Computed values

In9Ga3Se6TeS5 [P31m], (0001) in-plane biaxial strain of -2% by PBE+D3(BJ) => mean electron mass 0.13 m_e
1T-SnS2, (0001) in-plane biaxial strain of -2.4% by r2SCAN+D3(BJ) => energy relative to the unstrained cell 14.65 meV/atom, mean in-plane stress, positive in tension -4.352 GPa
ScBP2 [Amm2] by CHGNet 0.3.0 (machine-learned potential) => volume 15.3 Å³/atom
alpha-cristobalite SiO2, at 7.5 GPa by HSEsol => theoretical smallest direct gap 7.591 eV; vs experiment: SiO2 (P42/mnm) at ambient pressure: optical gap 8.75 eV (single crystal, 290 K, optical absorption threshold)
ThRu2 [Fd-3m] by PBEsol (remark: doubtful: the average over energy may be far from the value at the Fermi level itself, and can even change the other way) => density of states within about 0.2 eV of the Fermi level 1.199 states/eV per atom
HfSiC2 [P63mc] by PBE => mean electron mass 0.33 m_e
B2CS [R3m], (11-20) in-plane biaxial strain of -1.2% by PBEsol => lattice constant a 2.867 Å, lattice constant c 14.63 Å, density 3.117 g/cm³, mean distance to the nearest neighbour 1.673 Å, shortest distance from C to its first shell of neighbours 1.567 Å, longest distance from C to its first shell of neighbours 1.699 Å
monoclinic As2Te3 by rVV10 => lowest optical phonon at the zone centre (negative if imaginary) 38.27 cm⁻¹
WC-type VN, uniaxial [1-100] strain of +1% by PBEsol (remark: without LO-TO splitting) => top optical phonon 605 cm-1
HfSi4C5 [Cm] by GFN1-xTB (tight binding) => volume 12.2 Å³/atom
RuCo3Si8 [R-3m], (0001) in-plane biaxial strain of +2.4% by r2SCAN => lattice constant a 3.845 Å, lattice constant c 37.60 Å, density 5.199 g/cm³, mean distance to the nearest neighbour 2.299 Å, shortest distance from Co to its first shell of neighbours 2.243 Å, longest distance from Co to its first shell of neighbours 2.345 Å
cubic perovskite RbSnI3 by B3LYP => theoretical smallest direct gap 1.478 eV
BaAu2 [P6/mmm] by SCAN (remark: doubtful: it includes the strain energy of another functional's geometry) => energy of formation -0.90 eV/atom
MgCdGe2O4 [P4mm] by rev-vdW-DF2 => hole mass (harmonic mean over directions) 1.222 m_e
IrPtSi2 [P21/m] by WC => density of states within about 0.2 eV of the Fermi level 0.136 states/eV per atom
ZrS2, ultrathin sheet, -2% equibiaxial in-plane strain by HSE06@PBE => theoretical band gap 1.93 eV